Formula	Symmetry	System	Method	Remark	Calculated band gap [eV]	measured
trigonal As3 Ga8 P4 Sb1	P3m1	using the In8P4As3Sb cell parameters	r²SCAN+rVV10	-	0.00	-
tetragonal In3 Sc4 Te4 Y1	I4mm	-	r²SCAN+rVV10	-	0.00	-
hexagonal Sc2 Se1 Te1	P-6m2	-	HSE	-	0.00	-
tetragonal Cl1 I1 O2 Sc2	P4mm	-	r²SCAN	-	2.41	-
paraelectric barium aluminum oxide	-	uniaxially strained by +1.5% along [0001]	r²SCAN	-	4.56	BaAl2O4 (P63): optical gap 6.5 eV (roughly, at 10 K, by ultraviolet excitation spectroscopy, on a powder)
Ag2GeS2Te	Imm2	-	revPBE0	-	1.67	-
tetragonal Fe1 Ni1 Pt2	P4/mmm	ε_biax = -0.5% in the (001) plane	PBEsol+DMFT	-	0.00	-
rocksalt sodium bromide	-	+1.12% shear deformation between [110] and [001]	HSE	-	5.32	unstrained NaBr (Fm-3m): band gap 7.7 eV (single crystal)
trigonal Cd1 Cl6 Cs1 Tl1	P312	ε_biax = +1.5% in the (0001) plane	r²SCAN50+SOC	-	6.45	-
orthorhombic B1 Pd2	Pnnm	ε_biax = -3.6% in the (100) plane	HSE	-	0.00	-
Sr2Ca2Bi2S	I4/mmm	-4.5% uniaxial strain along [001]	MN12-SX	-	1.26	-
rhombohedral gallium sesquiselenide	R-3c	-	GGA-PBEsol	-	0.00	Ga2Se3 (β, Cc): band gap 2.04 eV (77 K, indirect, electroabsorption)
tetragonal La1 O1 Se1	I4/mmm	-	HSE	-	2.16	-
r-boron nitride	R3m	pressurized to 3 GPa	HSE	-	5.23	BN (3-layer polytype, R3m) at ambient pressure: optical gap 5.95 eV (8 K, micro-photoluminescence)
tetragonal Mg1 Se2 Zn1	P-4m2	m/n superlattice, m = 3, n = 3	RS-DDH	-	3.00	-
orthorhombic Au8 Mo1 W1	Cmmm	-	vdW-DF-cx	-	0.00	-
orthorhombic strontium dioxide	Cmcm	ε_biax = +1% in the (001) plane	DD-RSH-CAM	-	7.18	-
orthorhombic Hf2 N2 Se1	Immm	-	DSH	-	3.07	-
Rb2KIrF6	Fm-3m	-	r²SCAN	-	3.04	-
orthorhombic C1 Si7	Pmm2	-	vdW-DF2	doubtful: the gap is so narrow that the bands may be crossed or inverted	0.13	-
tetragonal Ca1 Ga1 Rh1	P4/nmm	-	PBEsol+SOC	-	0.00	-
orthorhombic Bi1 Cu1 O4	Cmmm	-	MGGAC	-	0.00	-
monoclinic Al1 As2 In3 N2	C2	-	DFT-LDA	-	0.00	-
LiGaTe2	R-3m	-	HSE	-	0.00	LiGaTe2 (I-42d): band gap 2.41 eV